DFT results

Task: estimate the DD-RSH-CAM result for EuBrI in Pnma.
Answer: theoretical largest eigenvalue gap in the neighborhood of the Fermi level 4.355 eV, theoretical energy separation between the highest filled and lowest empty states 4.355 eV and maximum local spin moment 7.002 μB

Q: What does HISS+SOC give for Sc3Ir2Sn in P4/mmm?
A: The average DOS within approximately ±0.2 eV of the Fermi level is 0.243 states/eV per atom.

Task: estimate the r²SCAN+rVV10 result for bismuth substituting for tungsten (BiW) (site 1 of 2) in NbW$_{2}$MoS$_{8}$ in P1 (substituted fraction x = 1/6).
Answer: average DOS within approximately ±0.4 eV of the Fermi level 0.236 states/eV per atom

Task: estimate the HSE06 result for a 2D sheet of NiRe$_{2}$O$_{8}$ in P$\bar{3}$m1 (thickness of 2 layers).
Answer: theoretical energy band gap 4.98 eV

Task: estimate the PBEsol result for ErPdSb in F$\bar{4}$3m.
Answer: a 6.512 Å
Experimentally, ErPdSb (F-43m) has a = 6.472 Å (single crystal, single-crystal X-ray diffraction).

Q: What does HISS give for the (11-20) surface of MgZn3Se3Te in P3m1 (6.2 Å film)?
A: The electron affinity (EA) is 3.09 eV.

Q: What does BLYP give for the (110) surface of Hf2AgCu in P4mm (14.1 Å film)?
A: The average DOS within approximately ±0.2 eV of the Fermi level is 0.653 states/eV per atom.

Task: estimate the r2SCAN result for a neutral Al vacancy (site 1 of 5) in Mo2CoAl9 in P1 (36-atom cell).
Answer: average DOS within approximately ±0.4 eV of the Fermi level 0.474 states/eV per atom